Calculated properties

HSE06@PBE run on CdSnO2 (P4mm), at 1 GPa finished: computed band gap = 0.92 eV
DFT-PBE run on orthorhombic Mg3Zn2S5 (Immm, No. 71), -1% uniaxial strain along [010] finished: computed band gap = 1.16 eV
DFT-r2SCAN run on orthorhombic YScCo2Ga10 (Pmmm, No. 47) finished: computed band gap = 0.00 eV
HSE06@PBE run on Cs2NaLaCl6 (P4/mmm), P4/mmm order with 33% unlike pairs finished: computed band gap = 4.53 eV
GW (G0W0@PBE) run on rutile titanium dioxide (P42/mnm, No. 136), -0.5% biaxial strain in the (001) plane finished: computed band gap = 3.16 eV [experiment: unstrained TiO2 (rutile, P42/mnm): band gap 3.1 eV]
DFT-HSE06 run on wurtzite AlN (P63mc), -2% biaxial strain in the (0001) plane finished: computed band gap = 5.75 eV [experiment: unstrained AlN (2H, P63mc): band gap 6.2 eV (direct)]
PBE0 run on AlCd2InO5 (P63/mmc), on the lattice of ScCd2InO5 finished: computed band gap = 2.34 eV
GW (G0W0@PBE) run on rhombohedral KBe2BO3F2 (R32, No. 155) finished: computed band gap = 9.27 eV [experiment: optical gap 8.43 eV (UV absorption edge)]
PBEsol+D3(BJ) run on In5GaN6 (P3m1) finished: computed band gap = 0.00 eV
GW (G0W0@PBE) run on wurtzite boron phosphide finished: computed band gap = 1.62 eV [experiment: BP (F-43m): band gap 2.0 eV (300 K)]
DFT-HSE06 run on delafossite copper scandium oxide (R-3m, No. 166) finished: computed band gap = 3.70 eV [experiment: optical gap 3.88 eV (3-layer polytype, powder, UV-vis absorption spectra)]
rSCAN run on PbGeAs2, isolated sheet finished: computed band gap = 0.33 eV
DFT-PBE run on tetragonal niobium arsenide (NbAs) (I41md, No. 109), +1.2% biaxial strain in the (001) plane finished: computed band gap = 0.00 eV [experiment: unstrained NbAs (I41md): band gap 0 eV (metallic, no gap)]
HSE03 run on monoclinic Ge2BiSb3Te8 (Cm, No. 8), at 3 GPa finished: computed band gap = 0.00 eV
r2SCAN+rVV10 run on Cu3GeO4 (Cm), at 12 GPa finished: computed band gap = 0.00 eV
DFT-PBE run on Na2InScO4 (P-3m1) finished: computed band gap = 1.25 eV